Ti4ZnN3 (P63/mmc) was studied in optB88-vdW, where its density of states within about 0.4 eV of the Fermi level equals 0.501 states/eV per atom.
A neutral Ba interstitial in BaGaAl (P3m1) (54-atom cell, from the pure elements) was studied in N12 (remark: doubtful: it includes the strain energy of another functional's geometry), where its formation energy equals 1.1 eV.
rhombohedral ordered Ba<sub>0.5</sub>Sr<sub>0.5</sub>F (R-3m, rhombohedral) was studied in r²SCAN+SOC, where its formation energy equals -3.1 eV/atom.
Bi substituting for Cd in Ca2CdAsSb (Cmc21) (1 in 6) was studied in r²SCAN, where its lattice constant a equals 4.468 Å, its lattice constant b equals 16.88 Å, its lattice constant c equals 7.591 Å and its change in volume per atom equals 2.331 %.
A (001)-oriented surface of monoclinic Bi1 Os1 Se1 (P2<sub>1</sub>/c, monoclinic) (t<sub>film</sub> = 12.0 Å) was studied in r²SCAN, where its surface energy equals 1.1 J/m2.
Experiment gives V5S8 (C2/m) an ordered moment of 1.5 μB (for V, neutron diffraction). V5S8 (C2/m) was studied in r²SCAN+rVV10, where its density of states within about 0.4 eV of the Fermi level equals 0.423 states/eV per atom, its spin polarisation near the Fermi level equals 69.43 % and its largest spin moment on one atom equals 1.923 μB.
Within PBEsol+SOC, Mg4NiO5 (C2/m) is found to have a magnetic moment of 0.2 μB/atom.
Zr substituting for Ta in TaNb2Ru5 (Pbam) (1 in 4) was studied in HSE06 (remark: doubtful: it includes the strain energy of another functional's geometry), where its substitution energy equals 0.4 eV.
Within rev-vdW-DF2, a (11-20) surface slab of As1 I1 Sr2 (≈9-Å-thick layer, indices in the ordered crystal's lattice basis) is found to have an electron affinity of 2.6 eV.
tetragonal Co2 Se2 Tl1 (I4/mmm, tetragonal) was studied in HSE06, where its magnetic moment equals 0.9 μB/atom.
trigonal Co1 Ni3 Pt2 (P-3m1, trigonal) was studied in LDA, where its density of states within about 0.2 eV of the Fermi level equals 1.440 states/eV per atom, its spin polarisation near the Fermi level equals -72.74 % and its largest spin moment on one atom equals 1.830 μB.
Within r²SCAN+D3(BJ), monoclinic C1 S1 Se1 Ta2 (P2/m, monoclinic) is found to have a formation energy of -1.0 eV/atom.
Within PET-OMat-S (machine-learned potential), a (010)-oriented surface of monoclinic Bi1 La3 N1 P1 (P2<sub>1</sub>/m, monoclinic) (t<sub>film</sub> = 6.5 Å) is found to have a surface energy of 0.8 J/m2.
A neutral aluminum monovacancy (next to 8 Al and 4 Cu) in triclinic Al7 Cu1 (P1, triclinic) (supercell size: 32 atoms, chemical potential limit: Al-rich) was studied in TM (remark: doubtful: it includes the strain energy of another functional's geometry), where its formation energy equals 1.0 eV.
orthorhombic Cu6 Fe1 Pd5 (Immm, orthorhombic) was studied in GAM, where its computed band gap equals 0.0 eV.
Within r²SCAN, neutral aluminum on the zinc site in orthorhombic Al1 Ca5 Zn2 (Fmmm, orthorhombic) (32-atom supercell) is found to have a largest shift of a host atom of 0.043 Å.
Within GGA-PBEsol, a (010)-oriented surface of orthorhombic Au4 Cu1 Ga1 (Cmmm, orthorhombic) (t<sub>film</sub> = 10.9 Å) is found to have a work function of 5.0 eV.
Within GGA-PBEsol, the (11-20) surface of HfCu2 (P6/mmm) (10.6 Å film) is found to have a work function of 4.3 eV.
A (100)-oriented surface of monoclinic Br1 H1 K2 O1 (P2<sub>1</sub>/m, monoclinic) (t<sub>film</sub> = 6.3 Å) was studied in r²SCAN, where its surface energy equals 0.2 J/m2.
Within AM05, orthorhombic Co1 Cu1 Fe1 Ge2 (Pmma, orthorhombic) is found to have a density of states within about 0.4 eV of the Fermi level of 0.672 states/eV per atom.
Within TASK, a (11-20) surface slab of K1 Sc1 Se2 (≈14-Å-thick layer, indices in the ordered crystal's lattice basis) is found to have an ionization potential of 4.5 eV.
A 2D sheet of Al1 Ga1 Se3 was studied in HSE12s, where its computed widest gap near the Fermi level equals 2.568 eV and its computed gap between filled and empty levels equals 2.568 eV.
Within LDA, phosphorus substituting for carbon (next to 6 Zr) in trigonal C2 S2 Y1 Zr3 (P3m1, trigonal) (sublattice concentration 1/8) is found to have a density of states within about 0.4 eV of the Fermi level of 0.305 states/eV per atom.
A neutral Hg-on-Cd antisite in Mg2Cd2HgTe5 (C2) (30-atom cell, from the pure elements) was studied in r²SCAN+D3(BJ)-ATM+SOC (remark: doubtful: it includes the strain energy of another functional's geometry), where its formation energy equals 0.7 eV.
rhombohedral Mo2 O11 Ta1 V1 (R3m, rhombohedral) was studied in HSE06+D3, where its lattice constant a equals 5.501 Å, its lattice constant c equals 25.25 Å, its density equals 4.515 g/cm³, its mean distance to the nearest neighbour equals 1.757 Å and its mean spacing of the layers equals 8.418 Å.
Within r²SCAN, the (100) surface of Fr2TaOCl5 (I4mm) (7.1 Å film) is found to have a computed band gap of 3.3 eV.
A (001)-oriented surface of cubic Po1 Y1 (Fm-3m, cubic) (t<sub>film</sub> = 6.2 Å) was studied in HSE06, where its computed band gap equals 0.0 eV.
Within r²SCAN, monoclinic Ge2 Ni1 Os1 Si2 Y2 (Pm, monoclinic) is found to have a volume of 18 Å³/atom.
Within EAM (force field), Ag8Al (I4/mmm) is found to have a lowest optical phonon at the zone centre (negative if imaginary) of 89.48 cm⁻¹.
monoclinic In2 Pd8 Zn1 (C2/m, monoclinic) was studied in PET-OMat-S (machine-learned potential), where its shear modulus (Hill average) equals 39.25 GPa, its Young's modulus (Hill average) equals 107.5 GPa, its Poisson's ratio (Hill average) equals 0.369, its longitudinal speed of sound in a polycrystal equals 4.197 km/s, its transverse speed of sound in a polycrystal equals 1.913 km/s and its elastic Debye temperature equals 254.1 K.
Within r²SCAN+SOC, the (100) surface of Pt4ZnAl3 (I4/mmm) (6.0 Å film) (remark: doubtful: it includes the strain energy of another functional's geometry) is found to have a surface energy of 1.7 J/m2.
A (110)-oriented surface of cubic Al2 Co1 Cu1 (Fm-3m, cubic) (t<sub>film</sub> = 10.2 Å) was studied in HSE06 (remark: doubtful: it includes the strain energy of another functional's geometry), where its surface energy equals 1.6 J/m2.